Simulation summary

Crystal	Space group	System	Functional	Remark	Result	experimental value
Hf2Ti5Al13	Pmmm, #47	-	r2SCAN	-	calculated bandgap 0.00 eV	-
TiTeSe4	Cmcm	-	optB86b-vdW	-	net magnetic moment μ 0.00 μ_B/atom	-
BaIr6B2	P4/mmm	-	PBE	-	cell volume per atom 16.3 Å³/atom	-
CsNa2YCl6	Pc, #7	-	r2SCAN+rVV10	-	cell volume per atom 27.8 Å³/atom	-
LaGa2(10-12) surface	P6/mmm, #191	-	PBE	-	γ_surf 1.08 J/m^2	-
BaSnI	P-3m1, #164	-	the learned potential PET-MAD, at its own relaxed structure and not DFT's	-	MLIP-relaxed volume 43.64 Å³/atom; E_f (MLIP energies, MLIP-relaxed geometries) -1.354 eV atom⁻¹; ΔE_MLIP vs. competing phases (all phases MLIP-relaxed) 61 meV atom⁻¹	-
B2 potassium iodide	-	-	r2SCAN+rVV10	-	net magnetic moment μ 0.00 μ_B/atom	-
tetragonal germanium disulfide	I-42d, #122	-	r2SCAN+rVV10	-	ΔH_f -0.40 eV atom⁻¹	GeS2 (P21/c): formation enthalpy -125 kJ/mol, or -0.431 eV per atom (at 298 K, by fluorine bomb calorimetry)
Si with 5% Ge, doped with 10^20.35 cm⁻³ B, grown at 900 °C with 10^−1 bar of hydrogen, annealed at 300 °C	-	-	VASP (PBEsol)	an upper limit	log₁₀ of the concentration of compensating charges in cm⁻³ 12	-
Ag11Sb	P-3m1	(10-10) surface	r2SCAN	-	E_vac − E_F 4.31 eV	-
RaCuP(11-20) surface	P63/mmc, #194	-	r2SCAN+rVV10	-	γ_surf 0.77 J/m^2	-
CuI with 20% CuBr, doped with 10^16.5 cm⁻³ Se, grown at 350 °C with anion share 0.55	-	-	VASP (PBEsol with hybrid band edges)	-	log10 of the hole concentration in cm⁻³ 18.51; log₁₀ of the concentration of compensating charges in cm⁻³ 18.6; log10 of the solubility limit in cm⁻³ 17.91; dopant chemical potential relative to saturation -0.0883 eV	-
zircon dysprosium vanadate	-	-	HSE06	4f levels left out	calculated bandgap 4.49 eV	band gap 3.72 eV (powder, diffuse reflectance)
LuNi4Ga2	P42/mnm	-	r2SCAN	-	theoretical density 9.57 g/cc; E_hull (compound itself excluded from the hull) 63 meV atom⁻¹; atomization energy per atom 4.53 eV atom⁻¹; DOS(E_F) 0.52 per eV per atom	-
GaAs grown at 750 °C (anion share 0.45) with Be at a doping level of 10^18.85 cm⁻³	-	-	VASP (PBEsol)	-	log10 of the hole concentration in cm⁻³ 18.85; log₁₀ of the concentration of compensating charges in cm⁻³ 12.97; log10 of the solubility limit in cm⁻³ 20.59; dopant chemical potential relative to saturation -0.767 eV	-
CaYGe3	Cmcm, #63	-	r2SCAN	-	ΔH_f -0.62 eV atom⁻¹	-
Hf8P9Se7	P4mm, #99	-	r2SCAN+rVV10	-	modulus of rigidity (G) 56 GPa; modulus of elasticity 144 GPa	-
Ba2AgGe2	Cmcm, #63	-	PBE	-	ΔH_f -0.50 eV atom⁻¹	-
CaAu5(111) surface	F-43m, #216	-	r2SCAN+rVV10	-	γ_surf 1.11 J/m^2	-
InGaS3	Cc, #9	-	r2SCAN	-	cell volume per atom 23.8 Å³/atom	-
SrInS2F	Pmmn	-	r2SCAN+rVV10	-	net magnetic moment μ 0.00 μ_B/atom	-
CdGaAlTe4	I-4	(103) surface, against: TiO2	r2SCAN+rVV10	-	semilocal ionisation potential IP = E_vac − E_V 5.65 eV; semi-local DFT electron affinity (EA) 4.41 eV	-
2H-copper aluminum oxide	-	-	HSE06	-	calculated bandgap 3.48 eV	-
ScNiGa4	Cmcm, #63	-	r2SCAN	-	ΔH_f -0.49 eV atom⁻¹	-